{"formula": "B20 CoSi", "sg": "P213, cubic", "case": "(001) plane strained biaxially by -2%", "xc": "DFT-PBEsol", "remark": "without LO-TO splitting", "highest Γ-point phonon frequency [cm⁻¹]": 468, "lab value": "unstrained CoSi (P213): highest zone-centre phonon = 420 cm⁻¹ (single crystal, infrared reflectivity)"}
{"formula": "MoS2", "case": "two-dimensional structure, -1.2% equibiaxial in-plane strain", "xc": "RPBE", "remark": "without LO-TO splitting", "highest Γ-point phonon frequency [cm⁻¹]": 456}